1. Ba2Cu(BO3)2 [C2/m]: r2SCAN formation enthalpy -2.59 eV per atom
2. α-Na₂NpO₄: r2SCAN formation enthalpy -2.68 eV per atom; vs lab value: formation enthalpy = -1763.8 kJ/mol, or -2.6115 eV/atom (α, 298.15 K)
3. Ta₂RuRh [I4/mmm, no. 139]: r2SCAN formation enthalpy -0.39 eV per atom
4. Rb₂CdSiS₄ [Fddd, no. 70]: r2SCAN+rVV10 formation enthalpy -1.10 eV per atom
5. Tl₂TmYSe₄ [P2/m, no. 10]: r2SCAN+rVV10 formation enthalpy -1.60 eV per atom
6. Tl3Bi2Cl6F3 [P321]: r2SCAN+rVV10 formation enthalpy -1.59 eV per atom
7. MnPd10 [C2/m]: r2SCAN formation enthalpy -0.14 eV per atom
8. Ni3RhSe8 [P-3m1]: r2SCAN+rVV10 formation enthalpy -0.38 eV per atom
9. La₂MgSn [P4/mmm, no. 123]: r2SCAN formation enthalpy -0.53 eV per atom
10. Cs₃SrCu₂(SCN)₇ [I-42m, no. 121]: r2SCAN formation enthalpy -0.36 eV per atom
11. La₄AuAl₁₂ [Im-3m, no. 229]: r2SCAN formation enthalpy -0.46 eV per atom
12. Sc₄RuGa₃ [Pmm2, no. 25]: r2SCAN formation enthalpy -0.62 eV per atom
13. Mg₂Ni₂Al₃ [C2/m, no. 12]: r2SCAN formation enthalpy -0.39 eV per atom
14. In4SnTe7 [Pmn21]: r2SCAN+rVV10 formation enthalpy -0.36 eV per atom
15. Ce₂ZrGeN₅ [Cmc2₁, no. 36]: r2SCAN formation enthalpy -1.32 eV per atom
16. Tl3U2NpS6 [C2/m]: r2SCAN+rVV10 formation enthalpy -1.38 eV per atom
17. Y₂Ni₃Al₉ [C2/c, no. 15]: r2SCAN formation enthalpy -0.59 eV per atom
18. NiCrN₂ [I-42d, no. 122]: r2SCAN formation enthalpy -0.33 eV per atom
19. V6MnFe [Pm-3]: r2SCAN formation enthalpy -0.06 eV per atom
20. Sr₁₃Ni₂ [P-1, no. 2]: r2SCAN formation enthalpy 0.01 eV per atom
21. Mg₂Pt [I4/mcm, no. 140]: r2SCAN formation enthalpy -0.74 eV per atom; vs lab value: formation enthalpy = -195.6 kJ/mol (powder, 298 K, solution calorimetry in tin)
22. Tl₃Bi(PO₄)₂ [P-3m1, no. 164]: r2SCAN formation enthalpy -1.79 eV per atom
23. CuScOSe [P222₁, no. 17]: r2SCAN formation enthalpy -1.93 eV per atom
24. Ca₃Pd₄In₇ [C2/m, no. 12]: r2SCAN formation enthalpy -0.65 eV per atom